DFT results

crystal & symmetry & system & method & result & experimental value \\
\hline
TiMo & No. 65 & +0.5% uniaxial strain along [010] & GGA-PBE & unit cell dimension a 3.170 Å; unit-cell parameter b 4.690 Å; unit cell dimension c 4.296 Å; crystallographic density D$_{x}$ 7.479 g/cm^3; avg. NN distance r$_{NN}$ 2.669 Å; distance from titanium to the closest atom in its first coordination shell 2.669 Å & - \\
NbCr$_{2}$ZrP$_{4}$ & No. 6 & at 6 GPa & GGA-PBE & unit cell dimension a 5.819 Å; unit-cell parameter b 3.447 Å; unit cell dimension c 6.356 Å; crystallographic density D$_{x}$ 5.626 g/cm^3; avg. NN distance r$_{NN}$ 2.414 Å; average of the 6 shortest interatomic distances from the Zr site 2.568 Å & - \\
CoNi$_{2}$Si$_{6}$ & No. 139 & +1% biaxial strain in the (110) plane & GGA-PBE & unit cell dimension a 3.822 Å; unit cell dimension c 16.30 Å; crystallographic density D$_{x}$ 4.811 g/cm^3; avg. NN distance r$_{NN}$ 2.331 Å; distance from nickel to the closest atom in its first coordination shell 2.337 Å; distance from Ni to its farthest first-shell neighbor 2.372 Å & - \\
ordered SnS$_{0.75}$Se$_{0.25}$ & No. 65 & +2.25% biaxial strain in the (001) plane & GGA-PBEsol & unit cell dimension a 8.374 Å; unit-cell parameter b 11.85 Å; unit cell dimension c 4.031 Å; crystallographic density D$_{x}$ 5.397 g/cm^3; avg. NN distance r$_{NN}$ 2.895 Å; distance from sulfur to the closest atom in its first coordination shell 2.862 Å & - \\
monoclinic barium bismuth oxide & No. 12 & +0.5% biaxial strain in the (001) plane & r²SCAN & unit cell dimension a 10.71 Å; unit-cell parameter b 6.188 Å; unit cell dimension c 6.206 Å; crystallographic density D$_{x}$ 7.837 g/cm^3; avg. NN distance r$_{NN}$ 2.264 Å; distance from bismuth to the closest atom in its first coordination shell 2.136 Å & BaBiO3 (monoclinic distorted perovskite, C2/m): a = 6.182, b = 6.136, c = 8.663 Å (ceramic, 300 K, X-ray powder diffraction, on the paper's own axes); unstrained BaBiO3 (orthorhombic): density = 7.88 g/cm³ \\
CsCuO & No. 63 & - & GGA-PBEsol & unit cell dimension a 5.887 Å; unit-cell parameter b 10.35 Å; unit cell dimension c 4.956 Å; crystallographic density D$_{x}$ 4.675 g/cm^3; avg. NN distance r$_{NN}$ 2.213 Å & a = 5.899, b = 10.238, c = 5.086 Å (diffraction, on the paper's own axes) \\
Co$_{3}$Ge$_{2}$ & No. 187 & +1.5% uniaxial strain along [0001] & GGA-PBEsol & unit cell dimension a 3.870 Å; unit cell dimension c 4.875 Å; crystallographic density D$_{x}$ 8.456 g/cm^3; avg. NN distance r$_{NN}$ 2.325 Å; distance from cobalt to the closest atom in its first coordination shell 2.235 Å; distance from Co to its farthest first-shell neighbor 2.564 Å & - \\
molybdenum mononitride (MoN) & No. 194 & +2% biaxial strain in the (0001) plane & GGA-PBE & unit cell dimension a 2.912 Å; unit cell dimension c 11.28 Å; crystallographic density D$_{x}$ 8.819 g/cm^3; avg. NN distance r$_{NN}$ 2.180 Å; distance from molybdenum to the closest atom in its first coordination shell 2.165 Å; distance from Mo to its farthest first-shell neighbor 2.223 Å & unstrained MoN (hexagonal): density = 9.2 g/cm³ (298 K) \\
AlBN2 & Cmm2 & - & rev-vdW-DF2 & unit cell dimension a 2.783 Å; unit-cell parameter b 6.779 Å; unit cell dimension c 4.977 Å; crystallographic density D$_{x}$ 2.328 g/cm^3; avg. NN distance r$_{NN}$ 1.539 Å & - \\
WReS3Se & P3m1 & - & PBE+D3(BJ) & unit cell dimension a 3.212 Å; unit cell dimension c 12.05 Å; crystallographic density D$_{x}$ 8.411 g/cm^3; avg. NN distance r$_{NN}$ 2.421 Å & - \\
Mn2SnS4 & Cmmm & -1.2% biaxial strain in the (001) plane & GGA-PBEsol & unit cell dimension a 7.053 Å; unit-cell parameter b 10.09 Å; unit cell dimension c 3.631 Å; crystallographic density D$_{x}$ 4.589 g/cm^3; avg. NN distance r$_{NN}$ 2.526 Å; distance from sulfur to the closest atom in its first coordination shell 2.522 Å & Mn2SnS4 (Cmmm): a = 7.407, b = 10.475, c = 3.667 Å (single crystal, single-crystal and powder X-ray diffraction, on the paper's own axes); unstrained Mn2SnS4 (tetragonal): density = 4.15 g/cm³ (calculated from X-ray cell) \\
AuPbO2 & P63/mmc & +1.6% uniaxial strain along [0001] & GGA-PBE & unit cell dimension a 3.725 Å; unit cell dimension c 12.64 Å; crystallographic density D$_{x}$ 9.537 g/cm^3; avg. NN distance r$_{NN}$ 2.115 Å; distance from oxygen to the closest atom in its first coordination shell 2.006 Å; distance from O to its farthest first-shell neighbor 2.006 Å & - \\
Na$_{2}$Bi$_{2}$S$_{3}$Te & No. 8 & +1.6% uniaxial strain along [100] & GGA-PBE & unit cell dimension a 14.50 Å; unit-cell parameter b 4.161 Å; unit cell dimension c 7.239 Å; crystallographic density D$_{x}$ 5.302 g/cm^3; avg. NN distance r$_{NN}$ 2.871 Å; distance from sulfur to the closest atom in its first coordination shell 2.799 Å & - \\
NaCr$_{3}$F$_{10}$ & No. 43 & - & PBE+U & unit cell dimension a 13.01 Å; unit-cell parameter b 15.83 Å; unit cell dimension c 7.498 Å & - \\
Ni5AuZn6 & Pmmm & -1% uniaxial strain along [100] & GGA-PBEsol & unit cell dimension a 3.349 Å; unit-cell parameter b 5.374 Å; unit cell dimension c 8.065 Å; crystallographic density D$_{x}$ 10.10 g/cm^3; avg. NN distance r$_{NN}$ 2.503 Å; distance from zinc to the closest atom in its first coordination shell 2.472 Å & - \\
SrCaHf2O6 & Pmm2 & - & GGA-PBEsol & unit cell dimension a 4.071 Å; unit-cell parameter b 5.743 Å; unit cell dimension c 5.852 Å; crystallographic density D$_{x}$ 7.048 g/cm^3; avg. NN distance r$_{NN}$ 2.112 Å & - \\
WMoS$_{2}$Se$_{2}$ & - & free-standing 2D crystal & GGA-PBE & unit cell dimension a 3.253 Å; unit-cell parameter b 5.622 Å; avg. NN distance r$_{NN}$ 2.456 Å; z$_{max}$ − z$_{min}$ of the atomic positions 3.454 Å & - \\
Ti$_{6}$CN$_{5}$ & No. 12 & - & GGA-PBEsol & unit cell dimension a 5.168 Å; unit-cell parameter b 8.958 Å; unit cell dimension c 5.170 Å; crystallographic density D$_{x}$ 5.435 g/cm^3; avg. NN distance r$_{NN}$ 2.094 Å; β (conventional cell) 109.5 deg & - \\
Pb$_{3}$ZrTi$_{2}$O$_{9}$ & No. 99 & +1% biaxial strain in the (001) plane & GGA-PBEsol & unit cell dimension a 3.993 Å; unit cell dimension c 12.39 Å; crystallographic density D$_{x}$ 8.010 g/cm^3; avg. NN distance r$_{NN}$ 2.053 Å; distance from titanium to the closest atom in its first coordination shell 1.773 Å; distance from Ti to its farthest first-shell neighbor 2.010 Å & - \\
In$_{2}$TaVO$_{8}$ & No. 38 & +2.4% uniaxial strain along [010] & GGA-PBEsol & unit cell dimension a 6.607 Å; unit-cell parameter b 6.043 Å; unit cell dimension c 8.531 Å; crystallographic density D$_{x}$ 5.747 g/cm^3; avg. NN distance r$_{NN}$ 1.834 Å; distance from tantalum to the closest atom in its first coordination shell 1.808 Å & - \\
TiO2-II & Pbcn & +3% biaxial strain in the (010) plane & GGA-PBE & unit cell dimension a 4.720 Å; unit-cell parameter b 5.418 Å; unit cell dimension c 5.079 Å; crystallographic density D$_{x}$ 4.084 g/cm^3; avg. NN distance r$_{NN}$ 1.909 Å; distance from oxygen to the closest atom in its first coordination shell 1.909 Å & TiO2 (Pbcn): a = 4.531, b = 5.501, c = 4.906 Å (powder, on the paper's own axes); unstrained TiO2 (TiO2 II (α-PbO2 type), Pbcn): density = 4.329 g/cm³ \\
WTi$_{3}$Si$_{4}$ & No. 25 & - & GGA-PBEsol & unit cell dimension a 2.972 Å; unit-cell parameter b 8.123 Å; unit cell dimension c 4.813 Å; crystallographic density D$_{x}$ 6.284 g/cm^3; avg. NN distance r$_{NN}$ 2.610 Å; distance from silicon to the closest atom in its first coordination shell 2.593 Å & - \\
CaBe$_{2}$Ge$_{2}$ & No. 129 & - & DFT-LDA & unit cell dimension a 3.943 Å; unit cell dimension c 9.659 Å; crystallographic density D$_{x}$ 4.497 g/cm^3; avg. NN distance r$_{NN}$ 2.439 Å & a = 4.02, c = 9.92 Å (diffraction), density = 4.21 g/cm³ (CaBe2Ge2 type, X-ray diffraction) \\
V$_{2}$MoRu & No. 225 & at 4.5 GPa & r²SCAN & unit cell dimension a 6.012 Å; crystallographic density D$_{x}$ 9.137 g/cm^3; avg. NN distance r$_{NN}$ 2.603 Å; distance from ruthenium to the closest atom in its first coordination shell 2.603 Å; distance from Ru to its farthest first-shell neighbor 2.603 Å; ΔV/V -1.673 % & - \\